Simulation summary

face-centered cubic Rh | DFT-PBEsol | K0: 296 GPa; vs experiment: bulk modulus 274.68 GPa
BN (space group P-6m2), at 6 GPa | rev-vdW-DF2 | K0: 185 GPa; vs experiment: BN (cubic, F-43m) at ambient pressure: bulk modulus 400 GPa
AlB2-type B2Y (space group P6/mmm, No. 191), (0001) in-plane biaxial strain of -3.6% | DFT-PBEsol | volume per atom: 11.2 Å³/atom; vs experiment: unstrained B2Y (P6/mmm): volume 12.12 Å³/atom (diffraction)
NaCl-type LaSe | DFT (LDA) | enthalpy of formation: -2.05 eV/atom; vs experiment: formation enthalpy -398.5 kJ/mol (298 K)